| formula | space group | system | functional | V/N [Å3/atom] | experimental value |
|---|---|---|---|---|---|
| Ti2Hf2CN3 | Pmmm | - | OFR2 | 10.7 | - |
| Pt2ReTi3 | P4/mmm | - | PET-OMat-S (machine-learned potential) | 15.6 | - |
| AgMgCsTe2 | I-4m2 | - | LDA | 30.7 | - |
| Ni3Co | R-3m | (0001) in-plane biaxial strain of +0.8% | HISS | 12.6 | - |
| chalcopyrite AlAgSe2 | I-42d | uniaxially strained by +1% along [001] | r²SCAN | 24.7 | unstrained AlAgSe2 (I-42d): volume = 23.83 Å³/atom (diffraction) |
| KFrBrCl | P2/m | - | GGA-PBEsol | 39.3 | - |
| hexagonal FeGe | P6/mmm | uniaxially strained by -1.2% along [1-100] | PET-OMat-S (machine-learned potential) | 14.3 | unstrained FeGe (P213): volume = 12.89 Å³/atom (diffraction) |
| ordered Sc0.5Ga0.25Al0.25N | P2/m | uniaxially strained by +1% along [100] | GGA-PBEsol | 10.1 | - |
| AuInO2 | P63/mmc | - | r2SCAN+rVV10 | 14.6 | - |
| AlCuCsF6 | C2 | - | r²SCAN | 16.8 | - |
| Lu2SbTe | R3m | - | optB88-vdW | 28.5 | - |
| KLiZnSe2 | I-4m2 | - | LDA | 21.3 | - |
| K2SrS2 | P-3m1 | - | r2SCAN+rVV10 | 29.8 | - |
| Au5SiP | P4/mmm | - | r2SCAN+rVV10 | 17.5 | - |
| ordered W0.25Mo0.75 | Immm | - | PET-OMAD-S (machine-learned potential) | 15.4 | - |
| ordered Zr0.5Ti1.5Ge | I4mm | - | PET-OMAD-S (machine-learned potential) | 16.8 | - |